{"compound": "ordered Ge₀.₂Si₀.₈C", "space_group": "P3m1", "method": "PET-OMAD-S (machine-learned potential)", "K0 [GPa]": 206}
{"compound": "cubic perovskite CsMgF₃", "method": "GGA-PBEsol", "ε(0)": 7.5}
{"compound": "ZrVSe₂Te₂", "system": "sheet", "method": "GGA-PBEsol", "electronic density of states near the Fermi level (within about 0.2 eV) [states/eV per atom]": 0.571, "spin polarization near EF [%]": 60.54}
{"compound": "RuIrNi2Al4", "space_group": "R-3m", "method": "WC", "electronic density of states near the Fermi level (within about 0.2 eV) [states/eV per atom]": 0.547}
{"compound": "Li₆PbO₅", "space_group": "I4mm", "method": "MACE-MPA-0 (machine-learned potential)", "heat of formation [eV atom⁻¹]": -1.75}
{"compound": "beta-GaAlO₃", "space_group": "C2/m", "method": "GGA-PBE", "conduction-band effective mass [m0]": 0.31}
{"compound": "ordered In₀.₅Al₀.₅Sb", "space_group": "Amm2", "system": "+4.5% [100]/[010] shear strain", "method": "WC", "electronic density of states near the Fermi level (within about 0.2 eV) [states/eV per atom]": 0.456}
{"compound": "ordered EuS₀.₅Te₀.₅", "space_group": "P4/mmm", "method": "SCAN", "average electron speed at the Fermi level [10⁵ m/s]": 1.350, "maximum site-projected spin moment [Bohr magnetons]": 6.650}
{"compound": "Ta₂O₅", "space_group": "Pbam", "method": "PET-OMat-S (machine-learned potential)", "volume per atom [Å3/atom]": 18.2, "experimental value": "Ta2O5 (Pmmm): volume = 12.73 Å³/atom (diffraction)"}
{"compound": "CuO", "space_group": "P4₂/mmc", "system": "+4.5% biaxial strain parallel to (100), zero out-of-plane strain", "method": "SevenNet-0 (machine-learned potential)", "strain energy [meV atom⁻¹]": 46.58, "⟨σ∥⟩ (tension positive) [GPa]": 13.89}
{"compound": "CuAu-ordered GaSb₀.₅As₀.₅", "space_group": "P-4m2", "system": "+1.6% biaxial strain parallel to (100), zero out-of-plane strain", "method": "GGA-PBEsol", "remark": "without LO-TO splitting", "highest-frequency Γ mode without LO–TO splitting [cm^-1]": 234}
{"compound": "Bi₃SbTe₆", "system": "sheet, +1.6% in-plane biaxial strain", "method": "HSE06@PBE", "electron affinity [eV]": 4.49}